Simulation summary

Task: estimate the DFT (PBEsol) result for InMoO₄F (C2/m) (+3% uniaxial strain along [001]) (remark: without LO-TO splitting).
Answer: highest zone-center phonon 975 cm⁻¹

Task: estimate the rVV10 result for 3R-MoSe₂ (+1.5% uniaxial strain along [1-100], other dimensions held) (remark: without LO-TO splitting).
Answer: highest zone-center phonon 325 cm⁻¹
In experiments on MoSe2 (2H, P63/mmc), the highest zone-centre phonon is 353 cm⁻¹ (few layers, film, 2 layers, 300 K, confocal Raman).

Task: estimate the r²SCAN+D3(BJ) result for Hf₂Sn₃S₁₀ (P3̄m1) (+1.8% shear strain between [11-20] and [0001]) (remark: without LO-TO splitting).
Answer: highest zone-center phonon 366 cm⁻¹

Task: estimate the DFT (PBEsol) result for SrAlGaB₂O₇ (R3) (-3% biaxial strain in the (0001) plane) (remark: without LO-TO splitting).
Answer: highest zone-center phonon 1301 cm⁻¹

Q: What does DFT (r2SCAN) give for TaNi (P2₁/m) (remark: without LO-TO splitting)?
A: The highest zone-center phonon is 239 cm⁻¹.

Q: What does hybrid DFT (HSE06) give for Hf₂ZrGa₃Al₆ (Fmmm) (remark: without LO-TO splitting)?
A: The highest zone-center phonon is 336 cm⁻¹.

Task: estimate the DFT (PBEsol) result for ordered Mg₀.₂₅Cd₀.₂₅Zn₀.₅Te (P4̄2m) (remark: without LO-TO splitting).
Answer: highest zone-center phonon 265 cm⁻¹

Q: What does DFT (PBEsol) give for BaMg₂N₂ (P3̄m1) (at 6 GPa) (remark: without LO-TO splitting)?
A: The highest zone-center phonon is 504 cm⁻¹.

Q: What does DFT (PBEsol) give for MnPtNi₄ (Cmmm) (-0.75% uniaxial strain along [100]) (remark: without LO-TO splitting)?
A: The highest zone-center phonon is 269 cm⁻¹.

Task: estimate the DFT (PBEsol) result for LiO (P4₂/mnm) (at 20 GPa) (remark: without LO-TO splitting).
Answer: highest zone-center phonon 911 cm⁻¹
Experimentally, LiO (P63/mmc) at ambient pressure has a highest zone-centre phonon of 790 cm⁻¹ (powder, Raman).

Task: estimate the DFT (r2SCAN) result for InGa₂Al₃As₄Sb₂ (Cm) (+3% uniaxial strain along [100], other dimensions held) (remark: without LO-TO splitting).
Answer: highest zone-center phonon 345 cm⁻¹

Q: What does DFT (PBEsol) give for VCuNi (P6̄m2) (remark: without LO-TO splitting)?
A: The highest zone-center phonon is 283 cm⁻¹.